First-principles data

When Ba₃US₇ in Imm2 is calculated with DFT (r2SCAN), the shear modulus μ is 21 GPa and the Young's modulus of elasticity is 55 GPa.

When AlSiCN in P3m1, No. 156 is calculated with DFT-PBEsol, the shear modulus μ is 142 GPa and the Young's modulus of elasticity is 348 GPa.

When Ho<sub>5</sub>Tl<sub>3</sub> in I4/mcm, No. 140 is calculated with DFT (r2SCAN), the shear modulus μ is 37 GPa and the Young's modulus of elasticity is 92 GPa.

When MoAs<sub>2</sub>O<sub>6</sub> in Fmm2, No. 42 is calculated with r²SCAN+rVV10, the shear modulus μ is 42 GPa and the Young's modulus of elasticity is 102 GPa.

We ran DFT (r2SCAN) on Be<sub>35</sub>RhO<sub>36</sub> in P3m1, No. 156 and found that its shear modulus μ is 151 GPa and its Young's modulus of elasticity is 368 GPa.

We ran DFT (r2SCAN) on Ti6Si2B in P-62m and found that its shear modulus μ is 112 GPa and its Young's modulus of elasticity is 272 GPa.

We ran r²SCAN+rVV10 on Fe<sub>6</sub>ZnInN<sub>2</sub> in Fm-3m, No. 225 and found that its shear modulus μ is 83 GPa and its Young's modulus of elasticity is 216 GPa.

We ran DFT (r2SCAN) on CaPtCd<sub>2</sub> in Cmcm, No. 63 and found that its shear modulus μ is 23 GPa and its Young's modulus of elasticity is 62 GPa.

When vacancy-ordered double perovskite Cs<sub>2</sub>SnBr<sub>6</sub> is calculated with DFT (r2SCAN), the shear modulus μ is 6 GPa and the Young's modulus of elasticity is 16 GPa.

When Sn<sub>3</sub>Te<sub>4</sub> in R-3m, No. 166 is calculated with r²SCAN+rVV10, the shear modulus μ is 9 GPa and the Young's modulus of elasticity is 24 GPa.

We ran r²SCAN+rVV10 on MgTi<sub>3</sub>N<sub>4</sub> in I4/mmm, No. 139 and found that its shear modulus μ is 210 GPa and its Young's modulus of elasticity is 501 GPa.

When LiNbO3-type PbZnO3 in R3c is calculated with r²SCAN+rVV10, the shear modulus μ is 59 GPa and the Young's modulus of elasticity is 157 GPa.

We ran r²SCAN+rVV10 on Pb<sub>2</sub>CdTeO<sub>6</sub> in C2/c, No. 15 and found that its shear modulus μ is 40 GPa and its Young's modulus of elasticity is 109 GPa.

When SrMn<sub>3</sub>Al<sub>9</sub> in C2/m, No. 12 is calculated with DFT (r2SCAN), the shear modulus μ is 62 GPa and the Young's modulus of elasticity is 147 GPa.

We ran DFT (r2SCAN) on InGaAsP in R3m, No. 160 and found that its shear modulus μ is 39 GPa and its Young's modulus of elasticity is 99 GPa.

We ran r²SCAN+D4 on CdSb<sub>4</sub>Se<sub>7</sub> in P-3m1, No. 164 and found that its shear modulus μ is 20 GPa and its Young's modulus of elasticity is 50 GPa.

When Ca<sub>3</sub>Mg in P4/mmm, No. 123 is calculated with DFT (r2SCAN), the shear modulus μ is 11 GPa and the Young's modulus of elasticity is 27 GPa.

We ran DFT (r2SCAN) on Ba<sub>2</sub>Zn<sub>3</sub>F<sub>10</sub> in C2/m, No. 12 and found that its shear modulus μ is 30 GPa and its Young's modulus of elasticity is 80 GPa.

When NaPb4Se5 in Immm is calculated with r²SCAN+rVV10, the shear modulus μ is 20 GPa and the Young's modulus of elasticity is 52 GPa.

When Ta<sub>2</sub>N in P-3m1, No. 164 is calculated with DFT (r2SCAN), the shear modulus μ is 119 GPa and the Young's modulus of elasticity is 314 GPa. Experiment gives Ta2N (P63/mmc) a Young's modulus of 350 GPa (as-sputtered, less dense than annealed film, on sapphire, nanoindentation).

When TaBe in Cmcm, No. 63 is calculated with DFT (r2SCAN), the shear modulus μ is 101 GPa and the Young's modulus of elasticity is 259 GPa.

We ran DFT-PBEsol on Bi2Os2O7 in Fd-3m and found that its shear modulus μ is 93 GPa and its Young's modulus of elasticity is 241 GPa.

When calcium fluorosilicate in R3̄ is calculated with DFT (r2SCAN), the shear modulus μ is 20 GPa and the Young's modulus of elasticity is 38 GPa.

We ran DFT (r2SCAN) on Ta<sub>6</sub>Fe<sub>7</sub> mu phase and found that its shear modulus μ is 103 GPa and its Young's modulus of elasticity is 261 GPa. In the lab, it shows a Young's modulus of 269 GPa (nanoindentation).

When Ni<sub>5</sub>Si<sub>2</sub> in Cccm, No. 66 is calculated with DFT (r2SCAN), the shear modulus μ is 62 GPa and the Young's modulus of elasticity is 171 GPa.

When Zr<sub>5</sub>NbC<sub>6</sub> in C2/m, No. 12 is calculated with DFT (r2SCAN), the shear modulus μ is 185 GPa and the Young's modulus of elasticity is 444 GPa.

When Ruddlesden-Popper Sr<sub>2</sub>IrO<sub>4</sub> is calculated with DFT (r2SCAN), the shear modulus μ is 54 GPa and the Young's modulus of elasticity is 143 GPa.

We ran r²SCAN+rVV10 on Cu<sub>2</sub>CdSnSe<sub>2</sub>S<sub>2</sub> in C2, No. 5 and found that its shear modulus μ is 23 GPa and its Young's modulus of elasticity is 62 GPa.

When LaCuS<sub>2</sub> in P2<sub>1</sub>/c, No. 14 is calculated with DFT (r2SCAN), the shear modulus μ is 39 GPa and the Young's modulus of elasticity is 99 GPa.

We ran DFT-PBEsol on Ba<sub>8</sub>CaZn<sub>7</sub>As<sub>8</sub>F<sub>8</sub> in I-4m2, No. 119 and found that its shear modulus μ is 29 GPa and its Young's modulus of elasticity is 73 GPa.

We ran DFT (r2SCAN) on Sr<sub>3</sub>Ni<sub>2</sub>Ga<sub>3</sub> in Cmcm, No. 63 and found that its shear modulus μ is 19 GPa and its Young's modulus of elasticity is 50 GPa.

We ran DFT (r2SCAN) on rosiaite-type CaSb<sub>2</sub>O<sub>6</sub> and found that its shear modulus μ is 57 GPa and its Young's modulus of elasticity is 147 GPa.